Calculated properties

| crystal | symmetry | system | theory | remark | result | experimental value |
|---|---|---|---|---|---|---|
| Al6Fe | Cmcm | - | DFT-r2SCAN | - | mean onsite force constant of the iron atoms 192 N/m; mean onsite force constant of the aluminum atoms 123 N/m | - |
| Ca4As2S | I-42d | - | DFT-r2SCAN | - | shortest Ca–S bond length 2.89 angstrom; shortest Ca–As bond length 2.91 angstrom | - |
| LuO3Rh | Pnma | - | DFT-r2SCAN | - | heat of formation -2.4 eV per atom | formation enthalpy -1180 kJ/mol (at 298 K, by a solid-electrolyte electrochemical cell) |
| BaSi(PO4)2 | C2/m | - | DFT-r2SCAN | - | slope of the CB edge energy vs. temperature at T = 300 K in a fixed cell -0.41 meV/K; zero-point shift ΔE_CBM excluding lattice expansion -252 meV; phonon-induced CBM shift at T = 300 K in a fixed cell -325 meV | - |
| GeS2 | P4_2/nmc | absolute temperature 300 K | r2SCAN+rVV10 | - | 50% quantile of the κL-weighted phonon frequency distribution for a 100 nm grain size 92 cm-1; 90% quantile of the κL-weighted phonon frequency distribution for a 100 nm grain size 160 cm-1 | - |
| MoO6Y2 | I4_1/acd | - | DFT-r2SCAN | - | position of the strongest infrared absorption band 751 cm-1; absolute infrared intensity of the most intense band 2068 km/mol; sum of IR intensities 7904 km/mol; maximum polar-mode LO frequency ωLO 916 cm-1 | - |
| MnAsSe4 | C2/m | - | r2SCAN+rVV10 | - | heat of formation -0.4 eV per atom | - |
| N2Sr6Te3 | R-3c | - | r2SCAN+rVV10 | - | 1D u_rms(Sr) at 0 K 0.044 angstrom; 1D u_rms(N) at 0 K 0.063 angstrom; 1D u_rms(Te) at 0 K 0.041 angstrom | - |
| Cu2SSiTe3Zn | Cm | - | DFT-r2SCAN | signs depend on the cell's orientation | piezoelectric strain coefficient d11 -0.6 pC/N; piezoelectric strain coefficient d12 0.4 pC/N; piezoelectric strain coefficient d13 0.6 pC/N; piezoelectric strain coefficient d15 2.0 pC/N; piezoelectric strain coefficient d24 -1.2 pC/N; piezoelectric strain coefficient d26 1.0 pC/N | - |
| CuGeIrS4 | Imma | - | DFT-r2SCAN | - | static k value 14 | - |
| skutterudite CoP3 | - | electrons in the conduction band | HSE06 + spin-orbit coupling | - | thermopower S with 1e+18 carriers/cm³ at 300 K -378 μV K⁻¹; thermopower S with 1e+19 carriers/cm³ at 300 K -268 μV K⁻¹; thermopower S with 1e+20 carriers/cm³ at 300 K -118 μV K⁻¹; thermopower S with 1e+21 carriers/cm³ at 300 K -72 μV K⁻¹ | - |
| BaMnSe4Sr2 | Cmcm | - | r2SCAN+rVV10 | has imaginary modes; without LO-TO splitting | highest Γ-point phonon frequency 243 cm-1 | - |
| HfO4Zn2 | C2/m | absolute temperature 600 K | DFT-r2SCAN | - | phonon thermal conductivity (κph) 5.7 W/m-K; monoisotopic lattice thermal conductivity 5.8 W/m-K; lattice thermal conductivity κL for 100 nm grains 4.1 W/m-K; lattice contribution to the thermal diffusivity 1.9 mm²/s; isochoric heat capacity per unit volume 3.05 MJ/(m³ K); anharmonic phonon line width in % of frequency (heat-capacity-weighted average) 5.1 | - |
| In4S3 | Pnnm | - | r2SCAN+rVV10 | without LO-TO splitting | highest Γ-point phonon frequency 299 cm-1 | - |
| As2Ba | Pc | - | r2SCAN+rVV10 and r2SCAN | signs depend on the cell's orientation | piezoelectric strain coefficient d31 -2.1 pC/N; piezoelectric strain coefficient d32 -2.8 pC/N; piezoelectric strain coefficient d33 5.0 pC/N; piezoelectric strain coefficient d35 7.2 pC/N | - |
| Ba3ScRhO6 | R-3c | - | DFT-r2SCAN | - | root mean square atomic displacement (Ba, ∥ c, 298 K) 0.080 angstrom; rms vibrational amplitude of barium in a direction perpendicular to c at 298 K 0.076 angstrom; root mean square atomic displacement (Sc, ∥ c, 298 K) 0.067 angstrom; rms vibrational amplitude of scandium in a direction perpendicular to c at 298 K 0.065 angstrom; root mean square atomic displacement (Rh, ∥ c, 298 K) 0.056 angstrom; rms vibrational amplitude of rhodium in a direction perpendicular to c at 298 K 0.060 angstrom | - |